First-principles data

hexagonal ZrSiC2 [P6_3mc, hexagonal] | HSE06@PBE | calculated bandgap energy 1.08 eV
CrS2 (chromium disulfide), free-standing 2D crystal | HSE | net spin moment 0.72 μ_B/atom
monoclinic NiCo3RuSi10 [Cm, monoclinic], P = 12 GPa | PET-OMAD-S (machine-learned potential) | cell volume per atom 12.2 A^3/atom
orthorhombic TiGeO4 [Cmmm, orthorhombic], P = 7.5 GPa | rigid-ion Morse (force field) | cell volume per atom 9.7 A^3/atom
WMoP2Cl2 [P-6m2] | SevenNet-l3i5 (machine-learned potential) (remark: doubtful: it includes the strain energy of another functional's geometry) | formation energy from the elements -0.26 eV atom⁻¹
trigonal SiGe [P3m1, trigonal], P = 2 GPa | GW (G0W0@PBEsol) | calculated lowest direct bandgap 1.529 eV
V4CN3 [Cmmm] | LDA (VWN) | density of states within about 0.2 eV of the Fermi energy 0.771 states/eV per atom
orthorhombic S (sulfur) [Pmma, orthorhombic] | GGA-PBEsol | density 2.889 g cm⁻³ | mean nearest-neighbour distance 2.324 Å | cell parameter a 7.693 Å | lattice constant b 2.444 Å | lattice parameter c 3.921 Å | average of the 6 shortest interatomic distances from the S site 2.672 Å [experimental value: S (S8 molecular solid, Fddd): density = 2.07 g/cm³ (298 K)]
Al3PAsSb [P3m1] | PET-OMAD-S (machine-learned potential) (remark: without LO-TO splitting) | highest-frequency Γ mode without LO–TO splitting 413 cm-1
GaP [R-3m] | PBE+D3 | calculated bandgap energy 0.79 eV [experimental value: GaP (phase not stated): band gap = 2.26 eV (indirect, approximate)]
tetragonal Ni3Co4Mn [P-4m2, tetragonal] | GGA-PBEsol | formation energy from the elements 0.00 eV atom⁻¹
trigonal MoSSe [P-3m1, trigonal] | DFT-LDA | calculated lowest direct bandgap 1.613 eV
orthorhombic Nb2FeAlBa4O12 [Amm2, orthorhombic], +4.5% uniaxial deformation along [010] | HSE | calculated bandgap energy 1.60 eV
SnPtS4 [P2/m] | PBE+D3(BJ) | formation energy from the elements -0.51 eV atom⁻¹
trigonal MoWSe2Te2 [P3m1, trigonal], -1.6% uniaxial deformation along [1-100] | HSE | calculated bandgap energy 0.84 eV
rhombohedral aluminum carbide, (0001) plane strained biaxially by -3% | PW91 | calculated lowest direct bandgap 2.004 eV
LiF2H [R-3m], -2% biaxial strain in the (0001) plane | GGA-PBE | cell parameter a 2.970 Å | lattice parameter c 13.33 Å | density 2.248 g cm⁻³ | mean nearest-neighbour distance 1.366 Å | shortest Li nearest-neighbour distance 2.023 Å | longest Li bond length in the first coordination shell 2.023 Å [experimental value: unstrained LiF2H (CsCl2I type, R-3m): a = 3.003, c = 13.186 Å; unstrained LiF2H (R-3m): density = 2.22 g/cm³]
monoclinic SnSSe [P2/m, monoclinic], uniaxial ε_[001] = +3%, ε⊥ = 0 | PBE+D3(BJ) | mean nearest-neighbour distance 2.652 Å | shortest S nearest-neighbour distance 2.614 Å | longest S bond length in the first coordination shell 2.646 Å
orthorhombic Sn3Ni8Sr2K [Pnnm, orthorhombic] | GGA-PBE | maximum local spin moment 0.000 μ_B
tetragonal NbP (niobium phosphide) [I4_1md, tetragonal], -3% uniaxial deformation along [110] | DFT-LDA (remark: without LO-TO splitting) | highest-frequency Γ mode without LO–TO splitting 407 cm-1 [experimental value: unstrained NbP (I41md): highest zone-centre phonon = 391 cm⁻¹ (single crystal, Raman at room temperature)]
cubic Co (cobalt) [Fm-3m, cubic], starting from cubic close packing | GGA-PBEsol | cell volume per atom 10.4 A^3/atom [experimental value: volume = 11.13 Å³/atom (diffraction)]
BaAg2SnSe4 [I222] | MACE-MPA-0+D3(BJ) (machine-learned potential) | cell volume per atom 27.1 A^3/atom [experimental value: volume = 27.81 Å³/atom (298 K, diffraction)]
trigonal Al12CuAgIr2 [P3m1, trigonal], P = 20 GPa | WC | density of states within about 0.4 eV of the Fermi energy 0.308 states/eV per atom
TaS2, sheet | GGA-PBEsol | workfunction 5.08 eV